C6Cl6 (P21/c, monoclinic), (100)-plane biaxial strain: +1%
functional: rVV10
remark: doubtful
direction-averaged hole mass m_h (harmonic mean): 2.937 mₑ

cyclododecasulfur (S), under 3 GPa pressure
functional: HSE06+D3(BJ)
computed lowest direct bandgap: 3.009 eV

SrMg2Ir4Si4 (I-42m, tetragonal), under 7.5 GPa pressure
functional: DFT (PBEsol)
volume per atom: 17 Å^3/atom

Li4Zn5 (I4/mmm)
functional: PET-OMat-S (machine-learned potential)
lowest Γ-point phonon frequency excluding acoustic modes (imaginary reported as negative): 92.12 cm⁻¹

C8H7BrO2Ru (P-1, triclinic), under 4 GPa pressure
functional: HSEsol
computed energy gap: 3.6 eV

Li2CN2 (I4/mmm, tetragonal), (001)-plane biaxial strain: +0.5%
functional: HSE06@PBE
computed lowest direct bandgap: 4.818 eV

brannerite-type ZnV2O6 (C2/m, monoclinic)
functional: PET-MAD-S 1.6 (machine-learned potential)
volume per atom: 11 Å^3/atom
expt.: ZnV2O6 (C2): volume = 11.07 Å³/atom (diffraction)

Hf2Ga3Si (Fddd, orthorhombic)
functional: SevenNet-0 (machine-learned potential)
formation energy: -0.4 eV per atom

CaFeOTe (Cmcm)
functional: HSE06 hybrid DFT
magnetic moment per atom: 0.0 μ_B/atom

CrRu3 (Pmmn)
functional: r2SCAN meta-GGA
bulk modulus K: 319 GPa

CdNb2O6 (C2/m, monoclinic)
functional: HSE06 hybrid DFT
computed lowest direct bandgap: 4.826 eV
median optical transition energy: 8.869 eV

Sc2TeSe (P4/mmm, tetragonal)
functional: r2SCAN meta-GGA
volume per atom: 23 Å^3/atom